Simulation summary

Q: What does PET-OMat-S (machine-learned potential) give for Al3PSb2 (Imm2, no. 44) ((001)-plane biaxial strain: +4.5%)?
A: The mean lattice thermal conductivity at 300 K is 22.63 W/(m K) and the mean lattice thermal conductivity at 300 K with a single isotope of each element is 23.02 W/(m K).

Q: What does r²SCAN give for B4 ZnO (+3% [0001]/[11-20] shear strain)?
A: The mean lattice thermal conductivity at 300 K is 46.76 W/(m K), the lattice thermal conductivity across the c axis at 300 K is 44.70 W/(m K), the lattice thermal conductivity along the c axis at 300 K is 50.88 W/(m K) and the mean lattice thermal conductivity at 300 K with a single isotope of each element is 51.90 W/(m K).
Experiment gives unstrained ZnO (P63mc) a thermal conductivity of 54 W/(m K) (300 K, handbook value) and a thermal conductivity of 54 W/(m K) (single crystal, along c, 300 K). Experiment gives unstrained ZnO (wurtzite, P63mc) a thermal conductivity of 60 W/(m K) (in the basal plane).

Task: estimate the r²SCAN result for AlGaAsSb (P3m1, no. 156).
Answer: mean lattice thermal conductivity at 300 K 35.71 W/(m K), lattice thermal conductivity across the c axis at 300 K 39.82 W/(m K) and mean lattice thermal conductivity at 300 K with a single isotope of each element 36.45 W/(m K)

Q: What does r²SCAN give for Be2LiKAs2 (P-3m1, no. 164) (remark: doubtful: two programs disagree under PBEsol)?
A: The mean lattice thermal conductivity at 300 K is 6.412 W/(m K), the lattice thermal conductivity across the c axis at 300 K is 8.744 W/(m K), the lattice thermal conductivity along the c axis at 300 K is 1.749 W/(m K) and the mean lattice thermal conductivity at 300 K with a single isotope of each element is 6.462 W/(m K).

Q: What does r²SCAN give for Zn3Mg2O5 (R-3m, no. 166)?
A: The mean lattice thermal conductivity at 300 K is 8.521 W/(m K), the lattice thermal conductivity across the c axis at 300 K is 9.591 W/(m K), the lattice thermal conductivity along the c axis at 300 K is 6.380 W/(m K) and the mean lattice thermal conductivity at 300 K with a single isotope of each element is 8.708 W/(m K).

Q: What does r²SCAN give for GaLiTe2 (P-4m2, no. 115)?
A: The mean lattice thermal conductivity at 300 K is 11.43 W/(m K), the lattice thermal conductivity across the c axis at 300 K is 14.51 W/(m K), the lattice thermal conductivity along the c axis at 300 K is 5.270 W/(m K) and the mean lattice thermal conductivity at 300 K with a single isotope of each element is 12.03 W/(m K).

Task: estimate the PET-OMat-S (machine-learned potential) result for wurtzite GaN.
Answer: mean lattice thermal conductivity at 300 K 190.5 W/(m K), lattice thermal conductivity across the c axis at 300 K 192.6 W/(m K), lattice thermal conductivity along the c axis at 300 K 186.1 W/(m K) and mean lattice thermal conductivity at 300 K with a single isotope of each element 251.0 W/(m K)
In the lab, GaN (P63mc) shows a thermal conductivity of 230 W/(m K) (295 K), a thermal conductivity of 2 W/(cm K) (single crystal, 1e+18 carriers per cm³, in the basal plane, 298 K, n-type, laser flash) and a thermal conductivity of 200 W/(m K) (along c).

Task: estimate the PET-OMat-S (machine-learned potential) result for wurtzite AlP (P63mc).
Answer: mean lattice thermal conductivity at 300 K 80.44 W/(m K), lattice thermal conductivity across the c axis at 300 K 82.73 W/(m K), lattice thermal conductivity along the c axis at 300 K 75.86 W/(m K) and mean lattice thermal conductivity at 300 K with a single isotope of each element 80.44 W/(m K)
In experiments on AlP (sphalerite, F-43m), the thermal conductivity is 92 W/(m K) (300 K). In experiments on AlP (zincblende, F-43m), the thermal conductivity is 90 W/(m K) (298 K) and the thermal conductivity is 0.9 W/(cm K).